DFT results

Compound  Symmetry  System  Theory  Remark  Compression modulus [GPa]  experiment
rock salt niobium carbide  Fm-3m  -  DFT (r2SCAN)  -  312  bulk modulus = 300 GPa (room-temperature experiment of Brown et al. 1966)
orthorhombic Ba3Ti2SnO9  Cmm2  -  rigid-ion Morse (force field)  doubtful  160  -
CdHgSSe  Pmm2  -  MACE-MPA-0 (machine-learned potential)  -  43  -
cubic Cs2NaAlCl6  Fm-3m  -  PET-MAD-S 1.6 (machine-learned potential)  -  23  -
tetragonal In2AlP3  I-4m2  -  DFT-PBE  -  67  -
monoclinic Pb2ZnS2Se  Cm  -  PET-MAD-S 1.6 (machine-learned potential)  -  19  -
tetragonal Al3P2As  I-4m2  -  DFT-PBEsol  -  82  -
monoclinic CSi7  Pm  -  DFT-PBEsol  -  105  -
MnVSi2  P21  -  MACE-MPA-0 (machine-learned potential)  -  142  -
cubic lead zirconate  Pm-3m  on the lattice of PbTiO3  PET-MAD-S 1.6 (machine-learned potential)  -  317  unstrained PbZrO3 (orthorhombic perovskite, Pbam): bulk modulus = 154 GPa
YPdGe  F-43m  -  DFT (r2SCAN)  -  96  -
trigonal Ta2TiMoC2  P3m1  -  PET-OMAD-S (machine-learned potential)  -  216  -
monoclinic WRu3O8  C2/m  -  PET-OMAD-S (machine-learned potential)  -  262  -
rock salt barium sulfide  -  -  DFT-PBE  -  41  bulk modulus = 55.1 GPa (high-pressure X-ray diffraction)
Cd3ZnS4  P-43m  -  CHGNet 0.3.0 (machine-learned potential)  -  53  -
tetragonal FeCo2Ni  P4/mmm  -  EAM (force field)  -  161  -
orthorhombic Sn4C3Ge  Amm2  -  PET-MAD-S 1.6 (machine-learned potential)  -  94  -
Sc5InN6  P2/m  -  DFT-PBE  -  192  -
simple cubic arsenic  -  -  PET-MAD-S 1.6 (machine-learned potential)  -  73  As (R-3m): bulk modulus = 63.1 GPa (298 K)
cubic CsPbBr3  Pm-3m  -  DFT-PBEsol  -  22  CsPbBr3 (Pnma): bulk modulus = 15.5 GPa
trigonal GaAlAsSb  P3m1  -  DFT-PBE  -  55  -
monoclinic TiW2Ge3Si3  Cm  -  PET-OMAD-S (machine-learned potential)  -  169  -
cubic LiCdF3  Pm-3m  -  DFT-PBE  -  87  -
SnGe3O7  C2  -  MACE-MPA-0+D3(BJ) (machine-learned potential)  -  112  -
rhombohedral ZrAg  R-3m  -  PET-OMat-S (machine-learned potential)  -  84  -
Ta10Ge5Si  Fmm2  -  MACE-MPA-0 (machine-learned potential)  -  247  -
cubic perovskite CaSnO3  Pm-3m  -  MACE-MPA-0 (machine-learned potential)  -  150  CaSnO3 (Pnma): bulk modulus = 163 GPa
orthorhombic GaAlPBi  Pmm2  -  PET-OMat-S (machine-learned potential)  -  53  -
Mn2STe  P21/m  -  SevenNet-0 (machine-learned potential)  -  46  -
B2 RhAl  Pm-3m  -  DFT-PBEsol  -  209  -
tetragonal NaLiLu2O4  I-4m2  -  DFT-PBEsol  -  120  -
KLiO  I4/mmm  -  DFT-PBEsol  -  30  -